DFT results

B$_{2}$CrRe$_{2}$W in Fmm2 was studied in r2SCAN meta-GGA, where its volume equals 11.2 Å³/atom.
GdPt$_{6}$Tl in Fm$\bar{3}$m was studied in r2SCAN meta-GGA, where its ΔE$_{f}$ equals -0.50 eV per atom.
Within DFT (PBE), B$_{4}$CeW$_{4}$ in P4$_{2}$/n is found to have a volume of 13.8 Å³/atom.
F$_{2}$O$_{8}$V$_{9}$ in R$\bar{3}$m was studied in r2SCAN+rVV10, where its ΔE$_{f}$ equals -2.38 eV per atom.
Within r2SCAN meta-GGA, Bi$_{4}$Pt$_{3}$Th$_{3}$ in I$\bar{4}$3d is found to have a ΔE$_{f}$ of -1.03 eV per atom.
rock-salt NTi was studied in DFT (PBE), where its volume equals 9.6 Å³/atom. As measured, it has a volume of 9.49 Å³/atom (diffraction).
O$_{23}$Se$_{11}$Sr in P1 was studied in HSE06 hybrid DFT, where its calculated band gap equals 4.53 eV.
Al$_{2}$F$_{2}$O$_{5}$Yb$_{3}$ in I4/mmm was studied in r2SCAN meta-GGA, where its volume equals 11.3 Å³/atom.
Within r2SCAN+rVV10, Au2CuTaTe4 in P-42m is found to have a ΔE$_{f}$ of -0.23 eV per atom.
Cs2TiI6 in P-3m1 was studied in rev-vdW-DF2, where its volume equals 40.7 Å³/atom.
Within r2SCAN+U, AlNa$_{2}$NiO$_{4}$ in P$\bar{1}$ is found to have a ρ$_{calc}$ of 4.23 g/cm3 and an energy relative to the most stable decomposition products of 13 meV/atom.
Ca2CoO3 in Fddd was studied in r2SCAN+U, where its ΔE$_{f}$ equals -2.55 eV per atom.
KLiPt$_{3}$ in P$\bar{6}$m2 was studied in DFT (PBE), where its ρ$_{calc}$ equals 9.85 g/cm3, its energy relative to the most stable decomposition products equals 236 meV/atom, its cohesive energy of the solid equals 3.94 eV per atom and its electronic density of states at the Fermi level N(E$_{F}$) equals 0.89 per eV per atom.
Within r2SCAN meta-GGA, NpIn3 in Pm-3m is found to have a volume of 24.9 Å³/atom.
MnNiO$_{6}$Sr$_{2}$ in R$\bar{3}$m was studied in r2SCAN meta-GGA, where its ΔE$_{f}$ equals -2.24 eV per atom.
Within r2SCANh, InO$_{4}$Ta in Pnc2 is found to have a calculated min. direct gap of 5.06 eV, a ρ$_{calc}$ of 8.29 g/cm3 and an energy relative to the most stable decomposition products of 31 meV/atom.
I$_{2}$SeSr$_{2}$ in P$\bar{3}$m1 was studied in r2SCAN+rVV10, where its calculated band gap equals 3.24 eV.
O$_{5}$Sb$_{2}$V in C2/c was studied in DFT (PBE), where its calculated band gap equals 1.04 eV.
MoO$_{6}$Sr$_{3}$ in R$\bar{3}$ was studied in HSE06 hybrid DFT, where its calculated min. direct gap equals 3.92 eV.
Rb7Ni2F11 in I4/mmm was studied in r2SCAN+U, where its ΔE$_{f}$ equals -2.77 eV per atom.
NdO$_{3}$Sm in Cmc2$_{1}$ (compare: mixture) was studied in DFT (PBEsol) (remark: 4f levels left out), where its V$_{PBEsol}$ equals 15.14 Å³/atom and its PBEsol formation enthalpy ΔH$_{f}$ at 0 K equals -3.399 eV per atom.
Al$_{3}$Cr$_{5}$O$_{12}$ in R3 was studied in r2SCAN+U (remark: the magnetic order is undecided), where its magnetic moment per atom equals 0.15 μB per atom.
VClF2 in Ima2 was studied in r2SCAN+U, where its volume equals 15.8 Å³/atom.
Within r2SCAN meta-GGA, Na2Ta4W5H10 in I4/mmm is found to have a volume of 11.2 Å³/atom.
FLuO$_{2}$Pb in Pnma was studied in r2SCAN+rVV10, where its ΔE$_{f}$ equals -3.00 eV per atom.
Within r2SCAN+U, FeH$_{2}$LuO$_{4}$ in Cc is found to have a largest site-resolved magnetic moment of 3.93 μB, a μ$_{0M}$ of 0.00 T and a lowest energy among non-FM spin configurations, referenced to FM of -86 meV per magnetic atom.
Within a Pourbaix diagram (r2SCAN, with tabulated energies of ions and oxides), rhombohedral O$_{8}$P$_{2}$Pb$_{3}$ is found to have a peak dissolved plus gaseous atom fraction on an O- and H-free basis for 5 ≤ pH ≤ 9 and 0.6 ≤ E ≤ 1 V of 100 %, a volume of O-bearing solid decomposition products relative to the original material where it is least stable (pH 5 to 9, 0.6 to 1 V) of 0.0, a largest thermodynamic driving force for aqueous decomposition ΔG$_{pbx}$ from 0.6 to 1 V at pH 5 to 9 of 0.03 eV per atom and a log10(max. solubility in mol/kg) within the Pourbaix window of pH 5–9 and 0.6 to 1 V of -1.1.
Within r2SCAN meta-GGA, Cs12Cu11O12 in C2 is found to have a volume of 25.9 Å³/atom.
HgTe$_{2}$Tl$_{2}$ in P2$_{1}$/c was studied in r2SCAN+rVV10, where its B$_{0}$ equals 19 GPa.
Within r2SCAN meta-GGA, Be$_{2}$La$_{2}$O$_{5}$ in Ima2 is found to have a volume of 11.3 Å³/atom.
Within r2SCAN+rVV10, Br$_{6}$Ca$_{2}$CsIn in R3 is found to have a volume of 35.2 Å³/atom.
Within r2SCAN+rVV10, MoCl2F in C2/m is found to have a ρ$_{calc}$ of 3.85 g/cm3, an energy relative to the most stable decomposition products of 49 meV/atom and a cohesive energy of the solid of 4.04 eV per atom.